We ran PET-OMat-S (machine-learned potential) on orthorhombic ZnSeO3 (Pbca, No. 61) (ε_[100] = +0.75%, uniaxial) and found that its V/N is 14.4 Å³ per atom. Experiment gives unstrained ZnSeO3 (Pbca) a volume of 13.40 Å³/atom (diffraction).

When rocksalt CdO is calculated with LDA, the E_form is -1.25 eV atom⁻¹. As measured, it has a formation enthalpy of -61.7 kcal/mol (monteponite, 298 K).

When orthorhombic NbHf3N4 (Cmmm, No. 65) is calculated with PBE, the density of states N(E) averaged over approximately EF ± 0.2 eV is 0.359 states/eV per atom.

When VNb2CN2 (C2) is calculated with PBEsol, the V/N is 10.1 Å³ per atom.

We ran PBE on K2SiO3 (C2/c) (on the lattice of K2CO3) (remark: doubtful) and found that its hole effective mass mh* harmonically averaged over directions is 2.594 m0.

When monoclinic Bi2Na3 (C2/c, No. 15) is calculated with PBEsol, the mean Na-site bond distance (CN = 10) is 3.439 angstrom.

When alpha-NaOH (Cmcm) (started as Cmcm) is calculated with PBEsol+D3 (remark: doubtful: it relaxed to a cell whose proportions differ from the given one's by over 8%), the V/N is 9.8 Å³ per atom. In the lab, NaOH (P21/m) shows a volume of 10.98 Å³/atom (diffraction).

When orthorhombic Co2Fe2Mn (Fmmm, No. 69) (+0.75% equibiaxial strain in (001)) is calculated with PBE, the density of states N(E) averaged over approximately EF ± 0.2 eV is 1.095 states/eV per atom, the spin polarisation in the vicinity of the Fermi level is 9.23 % and the highest spin moment of any atom is 2.464 Bohr magnetons.

We ran WC on monoclinic NbTaLi2O6 (C2, No. 5) (ε_[010] = +1.5%, uniaxial) and found that its V/N is 12.0 Å³ per atom.

When tetragonal LiInSe (P4/mmm, No. 123) is calculated with MS2, the density of states N(E) averaged over approximately EF ± 0.2 eV is 0.352 states/eV per atom.

We ran PBE on rhombohedral ZnMgO2 (R3m, No. 160) (+0.5% equibiaxial strain in (0001)) and found that its V/N is 12.4 Å³ per atom.

When CoAs2 (P21/c) is calculated with PBEsol, the a is 5.860 angstrom, the lattice parameter b is 5.814 angstrom, the cell length c is 5.920 angstrom, the crystallographic density Dx is 7.657 g/cm^3, the average nearest-neighbour interatomic distance is 2.314 angstrom and the angle β between the conventional lattice vectors a and c is 116.1 deg. Measurements on it find a = 5.911, b = 5.868, c = 5.959 Å (powder, on the paper's own axes) and a density of 7.2 g/cm³ (monoclinic, 298 K).

When α-MoNa2O4 (+1.5% equibiaxial strain in (111)) is calculated with PET-MAD-S 1.6 (machine-learned potential), the strain energy per atom is 1.742 meV/atom and the direction-averaged in-plane stress σip (positive for tension) is 1.392 GPa.

When monoclinic RhSr4SbO8 (C2/m, No. 12) (ε_[010] = +0.75%, uniaxial) is calculated with PET-MAD-S 1.6 (machine-learned potential), the V/N is 14.4 Å³ per atom.

We ran GLLB-SC on cubic perovskite CdCsF3 (Pm-3m, No. 221) (+3.6% strain along [001], no Poisson relaxation) and found that its calculated Eg (direct) is 7.177 eV.

We ran PBE on a sheet of HfNbMoS6 and found that its electron work function is 5.49 eV.

When triclinic PdCuNa4F8 (P-1, No. 2) (-0.8% equibiaxial strain in (100)) is calculated with MACE-MPA-0 (machine-learned potential), the strain energy per atom is 0.308 meV/atom and the direction-averaged in-plane stress σip (positive for tension) is -0.440 GPa.

We ran PET-MAD-S 1.6 (machine-learned potential) on GeSb2S2Te2 (I-4m2) (remark: without LO-TO splitting) and found that its top zone-centre optical mode is 212 cm-1.

When monoclinic SnSTe (P21/m, No. 11) (ε_biax = +3% in the (010) plane, all other strains zero) is calculated with r2SCAN+D3(BJ)-ATM, the density of states N(E) averaged over approximately EF ± 0.2 eV is 0.192 states/eV per atom.

We ran PBEsol on alpha-PbF2 (Pnma) (-0.5% biaxial strain in the (010) plane) and found that its longest Pb–neighbour distance in the first coordination sphere is 2.610 angstrom and its strain perpendicular to the (010) plane is 0.433 %.

When orthorhombic Zn2MgO3 (Cmc21, No. 36) ([010], [100] shear strain component = +1.5%) is calculated with LDA+U, the hole effective mass mh* harmonically averaged over directions is 0.893 m0.

When trigonal Mo3HfN4 (P-3m1, No. 164) (-1.5% equibiaxial strain in (0001)) is calculated with SevenNet-0 (machine-learned potential), the strain energy per atom is 7.883 meV/atom and the direction-averaged in-plane stress σip (positive for tension) is -7.740 GPa.

We ran SevenNet-0 (machine-learned potential) on monoclinic Zn2CdMgTe4 (Cm, No. 8) and found that its GH is 12.43 GPa, its VRH-averaged elastic modulus E is 33.65 GPa, its Poisson's ratio (Voigt–Reuss–Hill average) is 0.354, its longitudinal wave velocity of the polycrystalline aggregate is 3.318 km/s, its S-wave velocity of the polycrystalline material is 1.578 km/s and its Debye temperature from elastic wave velocities is 165.9 K.

We ran PBEsol on monoclinic SiSn (Cm, No. 8) (ε_biax = +3% in the (001) plane, all other strains zero) and found that its average nearest-neighbour interatomic distance is 2.696 angstrom, its shortest Si–X distance (X in the first shell) is 2.489 angstrom and its longest Si–neighbour distance in the first coordination sphere is 3.355 angstrom.